Simulation summary

Formula	Symmetry	System	Method	Result	experimental value
anti-CdCl2-type dicesium oxide	-	(0001)-plane biaxial strain: -1%	DFT-PBEsol	computed smallest direct gap 1.490 eV	unstrained Cs2O (R-3m): smallest direct gap = 2.2 eV (powder, 4.2 K, optical absorption)
Pb2TiMnO6	P4/mmm	-	PBE+U	computed band gap 0.00 eV	-
PbSnP2	P-6m2	-	DFT (LDA)	volume 26.1 Å³/atom	-
LiAuCuAl	F-43m	-	DFT-PBEsol	density 8.979 g/cm³; mean distance to the nearest neighbour 2.605 Å; lattice constant a 6.017 Å; mean distance from the Cu site to its 8 nearest neighbours 2.605 Å	-
tantalum(IV) carbide (TaC)	P63/mmc, No. 194	-	DFT-PBEsol	volume 12.9 Å³/atom	TaC (Fm-3m): volume = 11.04 Å³/atom (diffraction)
RuIrO4	P21/c, No. 14	-	DFT-r2SCAN	volume 9.6 Å³/atom	-
PtCu2Al3	P4/mmm	-	DFT-PBEsol	formation energy -0.46 eV/atom	-
beta-YPS	-	(100)-plane biaxial strain: -1.6%	DFT-PBE	longest distance from Y to its first shell of neighbours 2.320 Å; strain normal to the (100) plane 1.325 %	-